fluorite MgF2 [Fm-3m]; r²SCAN; lowest optical phonon at the zone centre (negative if imaginary) 270.6 cm⁻¹
Al3B5N8 [Pm, No. 6]; PBE+D3(BJ); volume 10 Å³/atom
Ru2GeSi [P2_1, No. 4], +3% uniaxial strain parallel to [100]; HSEsol (remark: doubtful: the step to a band edge, which was taken from another method's bands, may not hold here); calculated band gap 0.4 eV; vs experiment: unstrained RuSi0.5Ge0.5 (alloy, P213): band gap = 0.2 eV (electrical transport)
HfRuPdSi2 [I-4m2, No. 119]; GGA-PBEsol; density of states within about 0.2 eV of the Fermi level 0.395 states/eV per atom; Drude plasma energy (mean over directions) 4.923 eV; Drude plasma energy (in the basal plane) 4.219 eV; Drude plasma energy (along c) 6.091 eV; resistivity times mean free path, ρλ (mean over directions) 12.68 10⁻¹⁶ Ω m²; resistivity times mean free path, ρλ (in the basal plane) 16.22 10⁻¹⁶ Ω m²
VSe [P63/mmc]; PW91 (remark: doubtful: it includes the strain energy of another functional's geometry); energy relative to the rocksalt structure -178.1 meV/atom
ZnPbSeTe [P3m1, No. 156]; r²SCAN; mean electron mass 0.42 m_e
2H-ZnS; r2SCAN+D3(BJ)-ATM; calculated band gap 2.8 eV; vs experiment: band gap = 3.87 eV
Ga2Al2N2AsP [P2], +1% biaxial strain in the (001) plane; r²SCAN; volume 16 Å³/atom